Computed values

crystal & space group & system & method & remark & volume per atom [A^3/atom] & experimental value \\
\hline
Si6C5Ge & P3m1 & - & DFT-LDA & - & 12.0 & - \\
trigonal zirconium disulphide (ZrS$_2$) & #164 & 3 GPa & GFN1-xTB (tight binding) & doubtful: it relaxed to a cell whose proportions differ from the given one's by over 8% & 20.6 & - \\
rhombohedral molybdenum(IV) sulfide & - & -3% (0001) biaxial strain & PET-MAD-S 1.6+D3(BJ) (machine-learned potential) & - & 16.9 & unstrained MoS2 (R3m): volume = 17.68 Å³/atom (diffraction) \\
rhombohedral AlBNAs & #160 & -2.25% (0001) biaxial strain & r2SCAN meta-GGA & - & 11.9 & - \\